Benchmark for Ho3Ni6Al2 (Im-3m)

Volume: calculated: PBE 15.86 Å³/atom; r2SCAN 15.61 Å³/atom | experiment: 15.96 Å³/atom (diffraction)
Lattice constant a: calculated: PBE 8.869 Å | experiment: 8.888 Å (diffraction)